Calculated properties

When Rb2AgNbSe4 (Fddd) is calculated with HSE06 with spin-orbit coupling, the HSE06 direct–fundamental gap difference including SOC is 0.04 eV and the HSE06 band gap reduction due to spin-orbit coupling is 0.02 eV.
When Hg12Cd11BO24 (11-1) (C2/m) is calculated with DFT-r2SCAN, the surface energy γ is 0.1 J/m².
When MgZnGe (111) (P4/nmm) is calculated with DFT-r2SCAN, the r2SCAN E_ads(CH4, molecular) is -0.07 eV.
When Ta3Cr3N (Fd-3m) is calculated with DFT-r2SCAN, the modulus of rigidity (G) is 141 GPa and the Young's modulus is 358 GPa.
When HfTaB2 (Amm2) is calculated with r2SCAN+rVV10, the calculated E_g is 0.0 eV.
We ran DFT-r2SCAN on CaIrB (Cmce) and found that its net magnetic moment μ is 0.0 μB per atom.
Experimentally, BaFeO3 (Pm-3m) has a bulk modulus of 120 GPa (powder X-ray diffraction in a diamond-anvil cell to 50 GPa). We ran DFT-r2SCAN on cubic BaFeO3 (Pm-3m) and found that its incompressibility is 162 GPa.
We ran r2SCAN+rVV10 on the (100) surface of CaCd2Se2S (Cmc21) and found that its surface energy γ is 0.5 J/m².
We ran r2SCANh on Zn8Ti7SiN16 (P1) and found that its calculated E_g is 3.5 eV.
When Ba3In(BO3)3 (R-3) is calculated with DFT-r2SCAN, the ΔH_f is -2.8 eV/atom.
We ran DFT-HSE06 on ScInS3 (Cmc21) and found that its calculated minimum direct band gap is 3.07 eV, its calculated E_g (with SOC) is 2.97 eV, its D_calc is 3.37 g/cm³ and its formation energy with respect to competing phases is 30 meV per atom.
We ran DFT-r2SCAN on the (112) surface of NiPdGe (P4/nmm) (no spin) and found that its surface energy γ is 1.5 J/m².
We ran r2SCAN+rVV10 on Al2GeI8 (C2/m) and found that its ΔH_f is -0.6 eV/atom.
When Pu6TaO12 (R-3) is calculated with DFT-r2SCAN, the V/N is 15 Å^3/atom.
When BaSe2S (P-421m) (start: HSE06) is calculated with G0W0@HSE06, the min. E_g^dir (G0W0, HSE06 start) is 2.68 eV and the excess of the smallest direct quasiparticle bandgap over the fundamental one in one-shot GW from HSE06 is 0.10 eV.
When CuGaSnSe4 (I-4) is calculated with an optimally tuned hybrid (PBE-based), the tuned short-range Hartree–Fock exchange fraction is 28.9 % and the spread Ω of the Wannier function used in the optimal tuning is 2.39 Å².